DFT results

## orthorhombic NiSr2Si in Amm2, No. 38
r2SCAN meta-GGA results
crystallographic density D_x: 4.01 g/cm^3
E_compound − E_competing phases: 99 meV atom⁻¹
crystal binding energy relative to isolated atoms: 3.56 eV atom⁻¹
density of states at the Fermi level: 0.42 per eV per atom

## monoclinic Hg3SeS2 in Cc, No. 9
HSE06 hybrid DFT results
formation energy per atom: -0.3 eV atom⁻¹

## tetragonal Ga3N20O56As in I-4, No. 82
HSE06+D3 results
V/N: 13 A^3/atom

## tetragonal Cu16Ni47Y in I4/mmm, No. 139
r2SCAN meta-GGA results
crystallographic density D_x: 9.19 g/cm^3
E_compound − E_competing phases: 92 meV atom⁻¹
crystal binding energy relative to isolated atoms: 4.39 eV atom⁻¹
density of states at the Fermi level: 0.79 per eV per atom

## monoclinic AuSr2Ge2 in C2/m, No. 12
r2SCAN meta-GGA results
formation energy per atom: -0.7 eV atom⁻¹

## Sc8C2N3 in C2/m, (111) surface
r2SCAN meta-GGA results
γ_surf: 1.5 J/m2

## SrGaAsO in Cmcm
r2SCAN+rVV10 results
bulk modulus K: 64 GPa

## trigonal Al6Co5Li in P-3m1, No. 164
r2SCAN meta-GGA results
V/N: 12 A^3/atom

## monoclinic SnK2Se3 in P21/c, No. 14
HSE06 hybrid DFT results
formation energy per atom: -1.0 eV atom⁻¹

## monoclinic Ti4C2O in C2/m, No. 12
r2SCAN meta-GGA results
crystallographic density D_x: 4.85 g/cm^3
E_compound − E_competing phases: 87 meV atom⁻¹
crystal binding energy relative to isolated atoms: 6.66 eV atom⁻¹
density of states at the Fermi level: 0.41 per eV per atom

## O3-NaTiO2 in R-3m
r2SCAN meta-GGA results
formation energy per atom: -2.7 eV atom⁻¹

## tetragonal Nb21S8(310) in I4/m, No. 87
r2SCAN meta-GGA results
workfunction: 3.5 eV

## hexagonal Mo3Mn2O8 in P63mc, No. 186
r2SCAN meta-GGA results
magnetic moment: 0.0 μB/atom

## trigonal TiPt7Sr8Te8O48 in P312, No. 149
r2SCANh results
calculated bandgap energy: 3.6 eV

## hexagonal TaScN2 in P63/mmc, No. 194, C interstitial defect
r2SCAN meta-GGA results
binding energy (BE) of one additional C atom: -5.64 eV
partial atomic volume of a single added C atom: 12.6 Å3
change in the cell's net magnetic moment due to a single carbon interstitial: 0.00 μ_B

## cubic BeCd3S4(210) in P-43m, No. 215
r2SCAN+rVV10 results
γ_surf: 0.7 J/m2

## hexagonal SnTi2(10-11) in P-62m, No. 189
r2SCAN meta-GGA results
remark: perhaps lowered by a distortion
γ_surf: 1.3 J/m2

## CsAg3Te2 in C2/m
r2SCAN+rVV10 results
V/N: 29 A^3/atom

## δ-AlO3H3
an optimally tuned hybrid results
calculated bandgap energy: 10.1 eV

## orthorhombic GaRb3Sb2(141) in Ibam, No. 72
r2SCAN+rVV10 results
remark: perhaps lowered by a distortion
γ_surf: 0.3 J/m2

## orthorhombic GaY in Cmcm, No. 63, spin polarisation off
r2SCAN+rVV10 results
crystallographic density D_x: 5.57 g/cm^3
crystal binding energy relative to isolated atoms: 4.46 eV atom⁻¹
density of states at the Fermi level: 0.828 per eV per atom

## orthorhombic LuNdO3 in Pnma, No. 62
HSE06 hybrid DFT results
formation energy per atom: -3.5 eV atom⁻¹

## monoclinic Zr6Si2O15 in Cm, No. 8, neutral missing O atom, in the oxygen-rich limit
r2SCAN meta-GGA results
E_f: 6.0 eV

## MgSc2O4 in Fd-3m, interstitial H
derived from HSE06, and from the study of a defect (r2SCAN, against HSE06's band edges) results
E_form(H⁺) at the H donor level: 2.67 eV

## orthorhombic Cd4Te3Se in Pmm2, No. 25
a search for surface states (r2SCAN+rVV10) results
remark: may differ on a face or cut of like energy
semilocal-DFT surface bandgap: 0.98 eV

## Ba2Rh2Sn in C2/c, (110) surface
r2SCAN meta-GGA results
γ_surf: 0.7 J/m2

## calcium ferrite-type Sc2SrO4
r2SCAN meta-GGA results
crystallographic density D_x: 4.60 g/cm^3
E_compound − E_competing phases: -41 meV atom⁻¹
crystal binding energy relative to isolated atoms: 6.67 eV atom⁻¹
lab value: density 4.59 g/cm³

## LiBaCa2 in P4mm
r2SCAN meta-GGA results
average formation energy E_f for a vacancy set: 0.69 eV

## fcc Hf, spin polarisation off
r2SCAN meta-GGA results
V/N: 22 A^3/atom
lab value: Hf (P63/mmc): volume 22.38 Å³/atom (diffraction)

## HfCo3Si2 in C2/m, (11-3) surface
PET-MAD, on structures that it relaxed and DFT didn't results
remark: on (11−3), next to Co and Hf
machine-learned force field (MLFF) energy of side-by-side H2O dissociation products at MLFF-optimized geometries: -1.95 eV

## monoclinic ZnBa2TeO6 in C2/m, No. 12
HSE06 hybrid DFT results
calculated bandgap energy: 3.9 eV
lab value: ZnBa2TeO6 (12-layer polytype, R-3m): band gap 3.52 eV (powder, UV-visible absorption)

## tetragonal BiIn2Sb in P-4m2, No. 115
r2SCAN+rVV10 results
particle elongation (Gibbs–Wulff construction): 1.02
equilibrium morphology flatness: 1
area-averaged γ of the equilibrium crystal shape (ECS): 0.495 J/m2
energy of formation of a 5 nm nanocrystal: 0.027 eV atom⁻¹
degree of sphericity of the equilibrium crystal habit: 0.94